Simulation summary

compound & space group & system & method & remark & result & experiment \\
\hline
Al4SbPAs2 & Pm & As(P)^{0}, 32-atom host supercell & GGA-PBE & - & calculated maximum gap around the Fermi energy 0.761 eV; calculated occupied-unoccupied gap 0.761 eV & - \\
FeMoSi2 & P2_1 & - & GGA-PBEsol & - & shortest interatomic distance d_min 2.260 angstrom & - \\
SrBr2 & Pnma & (100) surface, 17.3 Å film & GGA-PBEsol & - & CBM depth below vacuum 2.94 eV & - \\
NbW3Se8 & P-6m2 & neutral W vacancy (site 2 of 2), 36-atom cell & r²SCAN & - & density of electronic states g(E) within roughly 0.4 eV on either side of the Fermi level 0.447 states/eV per atom & - \\
NiAsSe & P213 & Ge substituting for As, 1 in 8 & r²SCAN & - & density of electronic states g(E) within roughly 0.4 eV on either side of the Fermi level 0.467 states/eV per atom & - \\
rock-salt aluminium arsenide & - & (001)-oriented surface, 5.2 Å thin film & PBEsol+SOC & - & calculated band gap 0.00 eV & bulk AlAs (F-43m): band gap 2.16 eV \\
15R-carborundum & R3m & B(Si) (site 3 of 5), 1/20 substitution & GFN1-xTB (tight binding) & - & calculated maximum gap around the Fermi energy 2.257 eV; calculated occupied-unoccupied gap 0.000 eV & undoped SiC (15R, R3m): band gap 3.02 eV (0 K) \\
Si2CGe & R3m & Al(Si) (3-fold site), +0.5% biaxial strain in the (0001) plane (indexed on the ordered cell), 7.14% Al doping & GGA-PBE & - & lattice parameter along the a axis 3.476 angstrom; length of lattice vector c 17.99 angstrom; average bond length at the dopant site (3 nearest neighbors) 2.189 angstrom; per-atom volume change ΔV/V_0 0.504 % & - \\
TaWSe4 & - & Va(W)^{0} in a sheet, 36-atom cell, μ_i = μ_i(pure element) & SevenNet-l3i5 (machine-learned potential) & - & E_f 2.17 eV & - \\
Ga2Al3AsSb4 & Imm2 & (100)-oriented surface, 8.7 Å thin film & GGA-PBE & - & mean NN distance 2.622 angstrom; height difference between the highest and lowest nuclei in the film 7.577 angstrom; shortest interatomic distance d_min 2.455 angstrom & - \\
stishovite (silicon dioxide) & - & (001)-oriented surface, 6.7 Å thin film & HSE06@PBE & - & CBM depth below vacuum 3.99 eV & SiO2 (phase not stated): electron affinity 0.9 eV \\
Mg2Cd2HgTeSe4 & C2 & - & r²SCAN & - & ρ 5.218 g cm⁻³; mean NN distance 2.622 angstrom; lattice parameter along the a axis 13.71 angstrom; unit cell dimension b 6.163 angstrom; length of lattice vector c 9.728 angstrom; β angle of the conventional unit cell 134.7 deg & - \\
YNi2 & Fd-3m & Co(Ni), 1/16 substitution & GGA-PBE & - & substitution energy E_sub 0.46 eV & - \\
BZO & I4/mcm & Sb(Zr), 1/6 substitution & GGA-PBE & - & lattice parameter along the a axis 5.978 angstrom; length of lattice vector c 8.496 angstrom; average bond length at the dopant site (6 nearest neighbors) 2.160 angstrom; per-atom volume change ΔV/V_0 0.623 % & - \\
gamma′-Ni3Ga & - & (111)-oriented surface, 4.1 Å thin film & GGA-PBE & - & density of electronic states g(E) within roughly 0.2 eV on either side of the Fermi level 1.163 states/eV per atom; DOS spin polarization near E_F -62.42 %; maximum site-projected spin moment 0.427 μB & - \\
ordered MoTe1.5S0.5 & Cm & nanosheet, number of layers: 1 & DFT-LDA & doubtful & E_vac − E_VBM 5.47 eV & - \\
Cs2TeSeO8 & I-4m2 & - & GGA-PBE & doubtful: it includes the strain energy of another functional's geometry & ΔH_f -0.71 eV per atom & - \\
wurtzite GaN & P63mc & (10-10) surface, 11.0 Å film & PET-OMAD-S+D3(BJ) (machine-learned potential) & - & surface energy 2.15 J/m^2 & - \\
rutile vanadium(IV) oxide & - & (001)-oriented surface, 7.0 Å thin film & r²SCAN & doubtful: it includes the strain energy of another functional's geometry & surface energy 1.65 J/m^2 & - \\
GaAlO3 & R32 & Va(O)^{0} (site 2 of 2), 40-atom cell, μ_i = μ_i(pure element) & r2SCAN+D3(BJ) & - & E_f 6.87 eV & - \\
Li5NCl2 & R-3m & (11-20)-oriented surface, 9.0 Å thin film & r²SCAN & - & CBM depth below vacuum 1.54 eV & - \\
ordered MoS1.5Se0.5 & P3m1 & Sb(Se), 1/4 substitution & DFT-LDA & doubtful & net magnetic moment of the simulation cell (spin only) 0.000 μB; maximum site-projected spin moment 0.000 μB & - \\
beta-Sn & I41/amd & (001) surface, 12.1 Å film & GGA-PBE & - & surface energy 0.39 J/m^2 & Sn (I41/amd): mean surface energy 0.69 J/m² \\
cobalt monoaluminide & P-6m2 & (11-20)-oriented surface, 6.8 Å thin film & DFT-LDA & doubtful: it includes the strain energy of another functional's geometry & surface energy 2.50 J/m^2 & - \\